{"compound": "Zn5Au", "space_group": "P-62m", "system": "at 10 GPa", "method": "WC", "calculated band gap [eV]": 0.00}
{"compound": "Ta5Cr", "space_group": "C2/m", "system": "-1% uniaxial strain along [001]", "method": "HSEsol", "calculated band gap [eV]": 0.00}
{"compound": "AuBaAs2", "space_group": "Cmcm", "method": "MVS", "calculated band gap [eV]": 0.00}
{"compound": "Fe2NdSi2", "space_group": "I4/mmm", "method": "TM", "calculated band gap [eV]": 0.00}
{"compound": "In3NPAs", "space_group": "P3m1", "system": "at 1 GPa", "method": "r²SCAN", "calculated band gap [eV]": 0.00}
{"compound": "TiLiRbF6", "space_group": "P312", "method": "evGW@r2SCAN", "calculated band gap [eV]": 11.92}
{"compound": "Sc2GeSb2Te7", "space_group": "P-3m1", "system": "(0001) in-plane biaxial strain of +2%", "method": "B3PW91", "calculated band gap [eV]": 1.33}
{"compound": "Si2STe2Se", "space_group": "Cm", "method": "evGW0@r2SCAN", "calculated band gap [eV]": 2.49}
{"compound": "B3PAsSb", "space_group": "Imm2", "method": "OFR2", "calculated band gap [eV]": 0.57}
{"compound": "RuMoVTi", "space_group": "F-43m", "method": "HSE06", "calculated band gap [eV]": 0.00}
{"compound": "Ge7Si3", "space_group": "R3m", "system": "(11-20) in-plane biaxial strain of +2.4%", "method": "r2SCAN+SOC", "calculated band gap [eV]": 0.29}
{"compound": "monoclinic Y2O3", "space_group": "C2/m", "method": "PBE0", "calculated band gap [eV]": 6.36, "experimental value": "Y2O3 (bixbyite, Ia-3): band gap = 5.5 eV"}
{"compound": "Mg3BaTe4", "space_group": "Pm-3m", "method": "HSE06", "calculated band gap [eV]": 0.50}
{"compound": "TaNb3VN5", "space_group": "P3m1", "method": "HSE06", "calculated band gap [eV]": 0.00}
{"compound": "cubic Laves phase Co2Nb", "method": "BLYP", "calculated band gap [eV]": 0.00, "experimental value": "band gap = 0 eV (MgCu2 type, a metal, no gap)"}
{"compound": "palmierite-type strontium orthovanadate", "system": "(0001) in-plane biaxial strain of -2.4%", "method": "HSE06", "calculated band gap [eV]": 5.30, "experimental value": "unstrained Sr3V2O8 (R-3m): band gap = 3.45 eV (powder, 295 K, UV-visible diffuse reflectance)"}
{"compound": "TiRuAuPt", "space_group": "Pmmm", "method": "HSE06", "calculated band gap [eV]": 0.00}
{"compound": "Al5PSb4", "space_group": "I-4", "system": "in the unit cell of Ga5PSb4", "method": "B3PW91", "calculated band gap [eV]": 2.19}
{"compound": "Al2PtCu", "space_group": "Cmmm", "method": "r2SCAN+SOC", "calculated band gap [eV]": 0.00}
{"compound": "Ti2Hf2CN3", "space_group": "P3m1", "method": "SG4", "calculated band gap [eV]": 0.00}
{"compound": "Ga2Zr3Nb", "space_group": "Fmm2", "method": "r²SCAN", "calculated band gap [eV]": 0.00}
{"compound": "CdTa2O6", "space_group": "Imm2", "method": "HSE06", "calculated band gap [eV]": 4.21}
{"compound": "TaCu2In", "space_group": "Fm-3m", "system": "on the lattice of TaOs2In", "method": "r²SCAN", "calculated band gap [eV]": 0.00}
{"compound": "Cd3STe2", "space_group": "Imm2", "method": "BEEF-vdW", "calculated band gap [eV]": 0.46}